First-principles data

DFT (r2SCAN) predicts that AlGa$_{2}$PAs$_{2}$ (space group I$\bar{4}$m2) ([100] axis strained uniaxially by +3%) has a static dielectric constant ε$_{0}$ of 12.0.
DFT (r2SCAN) gives Rb$_{4}$I$_{3}$BrF$_{4}$ (space group Amm2) a static dielectric constant ε$_{0}$ of 8.4.
DFT (PBEsol) predicts that MgInAlSe$_{4}$ (space group I$\bar{4}$) (under biaxial strain of +1.5% in the (110) plane, other dimensions fixed) has a static dielectric constant ε$_{0}$ of 9.2.
DFT (r2SCAN) predicts that BaSiF$_{6}$ (space group Fm$\bar{3}$m) has a static dielectric constant ε$_{0}$ of 4.4.
DFT (r2SCAN) gives Ga$_{3}$AlPAs$_{3}$ (space group Pmm2) a static dielectric constant ε$_{0}$ of 12.1.
DFT (r2SCAN) gives InGaSe$_{2}$ (space group P2$_{1}$/m) (remark: doubtful) a static dielectric constant ε$_{0}$ of 15.0.
r²SCAN+D3(BJ)-ATM gives defect stannite ZnIn$_{2}$Se$_{4}$ (space group I$\bar{4}$2m) a static dielectric constant ε$_{0}$ of 10.3.
DFT (PBEsol) predicts that CsScTe$_{2}$ (space group P6$_{3}$/mmc) (remark: doubtful) has a static dielectric constant ε$_{0}$ of 16.2.
DFT (PBEsol) gives RbLi₂AsBr₆ (space group R3̄, no. 148) (at the lattice parameters of RbLi₂SbBr₆) a static dielectric constant ε$_{0}$ of 12.0.
DFT (PBEsol) gives MgZn$_{3}$S$_{4}$ (space group P$\bar{4}$3m) a static dielectric constant ε$_{0}$ of 8.5.
DFT (PBEsol) gives InVO$_{4}$ (space group Cmcm) a static dielectric constant ε$_{0}$ of 9.2.
DFT (PBEsol) gives CsRbLiRhBr6 (space group P3m1) (+3% biaxial strain in the (11-20) plane, other dimensions held) a static dielectric constant ε$_{0}$ of 8.7.
r²SCAN+D3(BJ)-ATM predicts that LaSc$_{3}$O$_{6}$ (space group R3) has a static dielectric constant ε$_{0}$ of 22.1.
DFT (r2SCAN) predicts that Cs2NaRhF6 (space group Fm-3m) has a static dielectric constant ε$_{0}$ of 6.0.
DFT (PBEsol) gives Te$_{3}$SeO$_{12}$ (space group P2) (remark: doubtful) a static dielectric constant ε$_{0}$ of 10.9.
DFT (PBEsol) predicts that M'-LuTaO$_{4}$ (under biaxial strain of -2.4% in the (100) plane) has a static dielectric constant ε$_{0}$ of 17.8. Experimentally, unstrained LuTaO4 (M'-type fergusonite, P2/a, P2/c) has a static permittivity of 16.2 (ceramic, 300 K, infrared reflectivity fit).
DFT (PBEsol) gives Au$_{2}$In$_{2}$SeS$_{3}$ (space group Cm) a static dielectric constant ε$_{0}$ of 10.3.
DFT (r2SCAN) gives KTaF$_{6}$ (space group Fm$\bar{3}$m) (cell parameters taken from TlTaF$_{6}$) a static dielectric constant ε$_{0}$ of 4.2.
DFT (PBEsol) gives Li2RbPSe3S (space group Cm) a static dielectric constant ε$_{0}$ of 7.9.
r²SCAN+D3(BJ)-ATM predicts that CaBiO$_{3}$ (space group R3) (10 GPa) has a static dielectric constant ε$_{0}$ of 15.8.
DFT (r2SCAN) gives MgCaO$_{2}$ (space group R$\bar{3}$m) (under biaxial strain of -2.4% in the (0001) plane, other dimensions fixed) a static dielectric constant ε$_{0}$ of 11.2.
DFT (PBEsol) gives Be$_{6}$S$_{5}$O (space group P31m) a static dielectric constant ε$_{0}$ of 7.9.
DFT (r2SCAN) predicts that LaNbS4 (space group I41/a) has a static dielectric constant ε$_{0}$ of 21.1.
DFT (r2SCAN) gives Na$_{2}$SiSeO$_{6}$ (space group R3) a static dielectric constant ε$_{0}$ of 7.5.
DFT (r2SCAN) predicts that ZnSe (space group P3m1) (under biaxial strain of +1% in the (0001) plane) has a static dielectric constant ε$_{0}$ of 9.6. As measured, unstrained ZnSe (phase not stated) has a static permittivity of 9.1 (single crystal, low frequency, cubic).
DFT (PBEsol) gives BeCdHgS$_{3}$ (space group Cm) (remark: doubtful) a static dielectric constant ε$_{0}$ of 12.4.
SG4 gives BiSbO$_{4}$ (space group I4$_{1}$/a) a static dielectric constant ε$_{0}$ of 37.7. Experiment gives BiSbO4 (C2/c) a static permittivity of 20.1 (powder, dielectric measurement at 1 MHz).
DFT (PBEsol) gives CsKRbBiF$_{6}$ (space group R3) a static dielectric constant ε$_{0}$ of 7.7.
DFT (r2SCAN) predicts that Cs$_{3}$RbPd$_{2}$H$_{8}$ (space group P$\bar{4}$) has a static dielectric constant ε$_{0}$ of 5.8.
DFT (r2SCAN) predicts that Rb$_{2}$CdF$_{2}$Cl$_{2}$ (space group I4/mmm) (6 GPa) has a static dielectric constant ε$_{0}$ of 5.2.
DFT (PBEsol) predicts that Ba$_{2}$Cu$_{3}$AgO$_{4}$ (space group C2/m) has a static dielectric constant ε$_{0}$ of 17.1.
r²SCAN+D3(BJ)-ATM predicts that InAl3N4 (space group Pmm2) has a static dielectric constant ε$_{0}$ of 8.9.